Computed values

2H-AlP by PBEsol → calculated band-gap energy 1.82 eV; vs experimental value: AlP (F-43m): band gap = 2.45 eV (300 K, indirect absorption edge)
GeSi2O6 (C222), +0.5% uniaxial strain along [001] by PBE0 → calculated band-gap energy 7.40 eV
Sr2ZrSnO6 (P4/m), +2% biaxial strain in the (001) plane by LAK → calculated band-gap energy 4.15 eV
Mo2S3Se, ultrathin sheet by HSE03 → calculated band-gap energy 2.06 eV
Mo2SSe3 (Pmn21), -1.6% biaxial strain in the (001) plane by GFN1-xTB (tight binding) (remark: doubtful: it relaxed to a cell whose proportions differ from the given one's by over 8%) → calculated band-gap energy 1.14 eV
SnGe3Si2N8 (Pm), +1% biaxial strain in the (001) plane by LDA → calculated band-gap energy 2.40 eV
TiV2 (Fd-3m), -1.5% uniaxial strain along [111] by PBEsol → calculated band-gap energy 0.00 eV
TiMn5Sn2 (Amm2), +3% biaxial strain in the (100) plane by PBE (remark: doubtful) → calculated band-gap energy 0.00 eV
SiO2 (C2221), +1% biaxial strain in the (001) plane by PBE → calculated band-gap energy 5.55 eV; vs experimental value: unstrained SiO2 (phase not stated): band gap = 9.0 eV (indirect)
MnS (I-4m2), -2% biaxial strain in the (001) plane by HSE06 → calculated band-gap energy 3.21 eV
SnPbSeTe (Pmn21), at 6 GPa by TASK → calculated band-gap energy 0.53 eV
CsFeS2 (Immm) by PBE0 → calculated band-gap energy 3.38 eV
Al2AgCu (P-6m2) by r2SCAN → calculated band-gap energy 0.00 eV
thorutite (ThTi2O6), +3% uniaxial strain along [001], other dimensions held by HSE03 → calculated band-gap energy 4.38 eV
AlB2-type HfB2 (P6/mmm) by LDA+SOC → calculated band-gap energy 0.00 eV; vs experimental value: band gap = 0 eV (a metal, no gap)
cubic BaTiO3 (Pm-3m) by PBE0 → calculated band-gap energy 3.86 eV; vs experimental value: band gap = 3.41 eV (thermal gap from high-temperature equilibrium conductivity (above 600 C), conductivity minimum vs PO2)
WSSe (P-6m2), +2% biaxial strain in the (0001) plane by LDA → calculated band-gap energy 0.44 eV; vs experimental value: WSSe (P3m1): optical gap = 1.9 eV (film, 1 layer, 0 K, photoluminescence)
GeSi2S (Cm), at 1.5 GPa by LDA → calculated band-gap energy 0.00 eV
MgZn2O3 (Cm), Cm order with 50% unlike pairs by r²SCAN+D4 → calculated band-gap energy 2.08 eV; vs experimental value: MgZn2O3 (alloy, P63mc): band gap = 3.99 eV (film, optical transmission)
antifluorite Li2Se by MS2 → calculated band-gap energy 3.42 eV
CdHgZnS3 (P3m1) by WC → calculated band-gap energy 0.42 eV
Ru11Rh (Amm2), +2.4% biaxial strain in the (010) plane, other dimensions held by PBEsol → calculated band-gap energy 0.00 eV
LiBS2 (R3m) by SCAN → calculated band-gap energy 1.32 eV
LaNbO4 (I41/a) by PBE → calculated band-gap energy 4.13 eV; vs experimental value: LaNbO4 (C2/c): optical gap = 4.35 eV (from a fit that allows for excitons, at an unstated temperature, by diffuse reflectance, on a powder)
NbWSi4 (C2/m), +1.5% biaxial strain in the (100) plane by PBE → calculated band-gap energy 0.00 eV
WReS4 (P21/m), at 3 GPa by r²SCAN+D3(BJ) → calculated band-gap energy 0.00 eV
K4AlTaCl12 (R-3m) by LDA → calculated band-gap energy 1.27 eV
MgZnAsCl (P3m1), at 1.5 GPa by HSE06 → calculated band-gap energy 0.42 eV
Cs2TlInF6 (Fm-3m) by PBEsol → calculated band-gap energy 3.79 eV
B2NSb (P-6m2) by B3LYP → calculated band-gap energy 0.00 eV
TaGa (P4/mmm) by PBEsol → calculated band-gap energy 0.00 eV
WO3 (P4/nmm), -1.5% biaxial strain in the (100) plane, other dimensions held by PBE+SOC → calculated band-gap energy 0.59 eV; vs experimental value: unstrained WO3 (monoclinic, P21/c): band gap = 2.8 eV